{"compound": "Na2PbVCl8", "space_group": "P2/m", "method": "r2SCAN+U+rVV10", "volume [A^3/atom]": 25.0}
{"compound": "CH₄LaNaO₇P₂", "space_group": "P2₁/c, monoclinic", "method": "r2SCAN+rVV10", "volume [A^3/atom]": 10.7, "lab value": "volume = 10.98 Å³/atom (298 K, diffraction)"}
{"compound": "KLuBeSe3", "space_group": "Cmcm", "method": "r2SCAN+rVV10", "volume [A^3/atom]": 24.8}
{"compound": "Mo1 Ru2 V8", "space_group": "C2/m, monoclinic", "method": "r2SCAN", "volume [A^3/atom]": 13.4}
{"compound": "Pt2SnSi", "space_group": "Pmmn", "method": "r2SCAN", "volume [A^3/atom]": 18.0}
{"compound": "Bi1 Cu1 Hf2", "space_group": "P2₁/m, monoclinic", "method": "r2SCAN", "volume [A^3/atom]": 20.7}
{"compound": "C₃H₈MgN₂O₆", "space_group": "P2₁2₁2₁, orthorhombic", "method": "r2SCAN+rVV10", "volume [A^3/atom]": 9.9, "lab value": "volume = 10.02 Å³/atom (110 K, diffraction)"}
{"compound": "Cs1 Li1 O8 Os2", "space_group": "C2/m, monoclinic", "method": "r2SCAN", "volume [A^3/atom]": 17.9}